1. YIn2Ga2As5 [Immm]: GGA-PBEsol volume 21.5 Å³ per atom
2. rock-salt VN [Fm-3m, cubic]: GFN1-xTB (tight binding) volume 8.3 Å³ per atom; vs experimental value: volume = 8.77 Å³/atom (diffraction)
3. TaLaBa2O6 [R-3, rhombohedral], -1% biaxial strain parallel to (11-20): r²SCAN volume 16.0 Å³ per atom
4. Cs2RhCl2Br4 [I4/mmm]: SevenNet-0 (machine-learned potential) volume 36.0 Å³ per atom
5. InNiPtMg [F-43m, cubic], at a pressure of 6 GPa: PET-OMat-S (machine-learned potential) volume 15.3 Å³ per atom
6. Fe13Ge3 [Pm-3m, cubic], +1.5% biaxial strain parallel to (001): GGA-PBEsol volume 11.2 Å³ per atom
7. Sc4GeTe3 [Pm-3m]: GGA-PBEsol volume 23.4 Å³ per atom
8. ordered GaP0.2As0.8 [R-3m, rhombohedral]: r²SCAN volume 18.5 Å³ per atom
9. CoMnV6 [Cmmm, orthorhombic]: GGA-PBEsol volume 12.0 Å³ per atom
10. Ni5Ir [P-62m, hexagonal]: SevenNet-l3i5 (machine-learned potential) volume 11.5 Å³ per atom
11. ZrSrN2 [I-42d, tetragonal], at a pressure of 6 GPa: r²SCAN-L volume 16.5 Å³ per atom
12. Fe2TeSeS2 [Pm, monoclinic], +2% biaxial strain parallel to (100): GGA-PBEsol volume 16.3 Å³ per atom
13. Cd4CuPd5 [P4/mmm, tetragonal]: GGA-PBEsol volume 15.9 Å³ per atom
14. GaB3N4 [Imm2, orthorhombic]: r²SCAN+D3(BJ) volume 10.4 Å³ per atom
15. PbCdK2 [Cmcm, orthorhombic]: SG4 volume 37.9 Å³ per atom; vs experimental value: PbCdK2 (Ama2): volume = 38.04 Å³/atom (diffraction)
16. C6Al2Cl10N2S4 [P-1]: r²SCAN+D3(BJ) volume 21.8 Å³ per atom; vs experimental value: volume = 22.63 Å³/atom (293 K, diffraction)
17. TaTiAl6 [Cmme], at 8 GPa: GGA-PBEsol volume 14.7 Å³ per atom
18. Cd4Sb2Te [I4/mmm]: PET-OMAD-S (machine-learned potential) volume 31.8 Å³ per atom
19. Ru3V2Y [P4/mmm, tetragonal], at a pressure of 9 GPa: MACE-MPA-0 (machine-learned potential) volume 15.1 Å³ per atom
20. TiNb2NiSi4 [Pm]: SevenNet-l3i5 (machine-learned potential) volume 14.8 Å³ per atom
21. Hf2Zr3N4 [P-3m1], +1.5% biaxial strain in the (0001) plane: GGA-PBEsol volume 13.2 Å³ per atom
22. Bi2O2Se [I4/mmm, tetragonal]: LAK volume 19.7 Å³ per atom; vs experimental value: volume = 18.49 Å³/atom (diffraction)
23. Bi2CN2O2 [P6_3/mmc, hexagonal]: r²SCAN volume 15.7 Å³ per atom
24. Ga5N4P [I-4m2]: SG4 volume 12.8 Å³ per atom